Simulation summary

| compound | space group | case | theory | remark | result | experiment |
|---|---|---|---|---|---|---|
| Mo$_3$Se$_5$S | - | atomically thin sheet, in-plane ε$_{xx}$ = ε$_{yy}$ = -0.75% | PW91 | doubtful | electron affinity (EA) 3.98 eV | - |
| KMnAs | P4/nmm | - | DFT-PBE | - | mean atomic volume 25.3 Å³ per atom | - |
| Pb$_3$Si$_3$CGe$_5$ | P3m1 | - | DFT-PBEsol | - | density ρ 6.253 g/cm3; average nearest-neighbor distance ⟨d$_{NN}$⟩ 2.405 angstrom; a 4.035 angstrom; c lattice constant 20.36 angstrom; d$_{avg}$ (Pb site to first-shell neighbours) 2.552 angstrom | - |
| ordered Ba$_{0.5}$Sr$_{0.5}$TiO$_3$ | P4mm | - | DFT-HSE06 | - | calculated minimum direct energy gap 3.637 eV | Ba0.5Sr0.5TiO3 (alloy, Pm-3m): smallest direct gap = 3.96 eV (film, optical transmittance) |
| Sr$_2$TiNbSe$_6$ | P4/mmm | - | PW91 | - | formation energy -1.19 eV per atom | - |
| GeS | R3m | - | DFT-PBE | - | lowest q = 0 optical phonon frequency ν$_{opt}$ (minus sign if imaginary) 125.2 1/cm | - |
| cubic perovskite PbZrO$_3$ | - | - | PW91 | - | calculated electronic band gap 2.39 eV | - |
| IrWO$_5$ | Amm2 | - | DFT-PBEsol | - | compression modulus 225 GPa | - |
| Fe$_2$CoPd$_2$Ni | Amm2 | - | PET-OMat-S (machine-learned potential) | - | lowest q = 0 optical phonon frequency ν$_{opt}$ (minus sign if imaginary) 116.9 1/cm | - |
| ordered ScIn$_{0.5}$Al$_{0.5}$O$_3$ | R3 | -1% isotropic strain within the (0001) plane | DFT-PBEsol | - | mean atomic volume 10.9 Å³ per atom | - |
| TaZrN$_2$ | P-6 | - | DFT-PBE | - | mean atomic volume 12.2 Å³ per atom | - |
| OsFeSb3As | Pm | -1.5% uniaxial strain along [010] | DFT-PBE | doubtful | density of states within about 0.2 eV of the Fermi energy 0.236 states/eV per atom | - |